{"formula": "stannite CuGaS4Zn2", "xc": "r2SCAN", "phononic thermal conductivity κph parallel to the crystallographic a axis at room temperature from the BTE at the r2SCAN level [W m-1 K-1]": 15.75, "component of the lattice thermal conductivity tensor along b at room temperature (DFT-r2SCAN, BTE) [W m-1 K-1]": 15.75, "κL along c at room temperature (r2SCAN-BTE) [W m-1 K-1]": 16.87, "κ-weighted median phonon MFP (r2SCAN, BTE, 300 K) [nm]": 308.7, "mean κ_lat at room temperature with no phonon–isotope scattering (r2SCAN phonon BTE) [W m-1 K-1]": 16.36, "4ph scattering rate Γ_4ph normalised by the total rate for heat-carrying modes at room temperature (BTE with r2SCAN force constants) [%]": 14.5}
{"formula": "HfMoO4", "sg": "C2/m", "xc": "PBEsol", "ρ_calc [g/cc]": 8.33, "DOS(EF) [per eV per atom]": 0.17}
{"formula": "TbCu4Al8", "sg": "I4/mmm", "xc": "r2SCAN", "remark": "4f moments left out", "magnetic moment per atom [μ_B/atom]": 0.0}
{"formula": "AlAu3Cu4", "sg": "P4/mmm", "xc": "r2SCAN", "magnetic moment per atom [μ_B/atom]": 0.0}
{"formula": "O4Y2", "sg": "C2/m", "experiment": "O4Y2 (P21/c): volume 17.16 Å³/atom (diffraction)", "xc": "r2SCAN", "volume [Å³ per atom]": 13}
{"formula": "Ag2GeMgS4", "sg": "I-4", "xc": "r2SCAN", "phonon thermal conductivity κph in the direction where it is highest, from the Boltzmann equation with r2SCAN at room temperature [W m-1 K-1]": 0.71}
{"formula": "Ir2NiSr2", "sg": "P4/mbm", "xc": "r2SCAN", "ρ_calc [g/cc]": 9.81, "formation energy ΔEcp relative to the most competing phases [meV/atom]": 280, "E_coh [eV/atom]": 4.51, "DOS(EF) [per eV per atom]": 0.59}
{"formula": "lead monosulfide", "sg": "Pnma", "experiment": "PbS (Fm-3m): refractive index 3.91 (average index, visible light)", "xc": "HSE06, on the structure from r2SCAN+rVV10, of the electrons alone, at long wavelengths", "birefringence Δn calculated with HSE06": 0.376, "n (HSE06)": 3.317}
{"formula": "Ba3Ir", "sg": "P63/mcm", "case": "(21-30) face", "xc": "r2SCAN", "E_vac − EF [eV]": 2.3}
{"formula": "Ag2GeS3", "sg": "Cmc21", "case": "(310) face", "xc": "r2SCAN+rVV10", "remark": "perhaps lowered by a distortion", "E_surf [J m-2]": 0.5}
{"formula": "Hg8Mg3Sr3", "sg": "Immm", "xc": "r2SCAN", "resistivity ρ at 300 K [μΩ cm]": 44}
{"formula": "GeZr2", "sg": "I4/mcm", "case": "(312) face", "xc": "r2SCAN", "E_vac − EF [eV]": 3.8}
{"formula": "Ca3FeMgNaO14Si4", "sg": "P1", "case": "(111) face", "xc": "r2SCAN+U", "E_surf [J m-2]": 1.1}
{"formula": "CaNiGe2", "sg": "Cmcm", "xc": "r2SCAN", "heat of formation [eV/atom]": -0.6}
{"formula": "Al5Fe6Ga", "sg": "Cmmm", "xc": "r2SCAN", "heat of formation [eV/atom]": -0.2}
{"formula": "Bi12TiO20", "sg": "I23", "xc": "at 0 K, r2SCAN+rVV10", "max. clamped EO coefficient rij [pm/V]": 4.79, "maximum clamped electro-optic figure of merit n³r [pm/V]": 67.0, "best-direction ratio of clamped n³r to the dielectric constant along the field [pm/V]": 1.85}
{"formula": "BaGe3Na3", "sg": "P63/m", "xc": "r2SCAN", "volume [Å³ per atom]": 30}
{"formula": "M-type LuTaO4", "sg": "C2/c", "experiment": "LuTaO4 (P2/c): volume 11.92 Å³/atom (diffraction)", "xc": "HSE06", "volume [Å³ per atom]": 12}
{"formula": "GePdTi", "sg": "P-62m", "xc": "r2SCAN", "width of the hyperbolic energy window [eV]": 0.00, "C* (CIE L*C*h)": 4, "CIELAB lightness": 76, "a*": -3, "b*": 2, "plasma energy (minimum over polarisation directions) [eV]": 1.31}
{"formula": "Al5HfNi2", "sg": "I4/mmm", "xc": "Ziman's formula (on r2SCAN's electron-phonon coupling, with PBEsol's spin-orbit correction)", "relative increase in electron-phonon resistivity with temperature at room temperature in r²SCAN (spin-orbit correction included, if any) [% per K]": 0.386}
{"formula": "AsCuGa2Se2", "sg": "I-4m2", "xc": "r2SCAN+rVV10", "phononic thermal conductivity κph parallel to the crystallographic a axis at room temperature from the BTE at the r2SCAN level [W m-1 K-1]": 11.77, "component of the lattice thermal conductivity tensor along b at room temperature (DFT-r2SCAN, BTE) [W m-1 K-1]": 11.77, "κL along c at room temperature (r2SCAN-BTE) [W m-1 K-1]": 8.12, "κ-weighted median phonon MFP (r2SCAN, BTE, 300 K) [nm]": 127.0, "mean κ_lat at room temperature with no phonon–isotope scattering (r2SCAN phonon BTE) [W m-1 K-1]": 10.70, "4ph scattering rate Γ_4ph normalised by the total rate for heat-carrying modes at room temperature (BTE with r2SCAN force constants) [%]": 13.5}
{"formula": "CaCu2S2", "sg": "P-3m1", "xc": "r2SCAN", "magnetic moment per atom [μ_B/atom]": 0.0}
{"formula": "Ni4O9P2", "sg": "P21/c", "xc": "r2SCAN+U", "modulus of rigidity (G) [GPa]": 63, "modulus of elasticity [GPa]": 165}
{"formula": "CuS3Ta", "sg": "Pnma", "case": "temperature: 300, grain: 20", "xc": "Boltzmann equation in r2SCAN+rVV10", "direction-averaged lattice contribution to the thermal conductivity at room temperature from Boltzmann transport theory at the r2SCAN level [W m-1 K-1]": 8.60, "lowest principal lattice thermal conductivity at room temperature from the phonon Boltzmann equation with r2SCAN force constants [W m-1 K-1]": 4.38, "anisotropy factor κ_lat(max)/κ_lat(min) at room temperature from the BTE with the r2SCAN meta-GGA": 3.85, "average phonon linewidth-to-frequency ratio at room temperature from the Boltzmann transport equation with r2SCAN [%]": 1.70, "fraction of the phonon thermal conductivity carried by interband tunneling at room temperature (r2SCAN BTE) [%]": 1.00, "κl,avg at room temperature and grain size d = 20 nm from r²SCAN Boltzmann transport calculations [W m-1 K-1]": 2.09}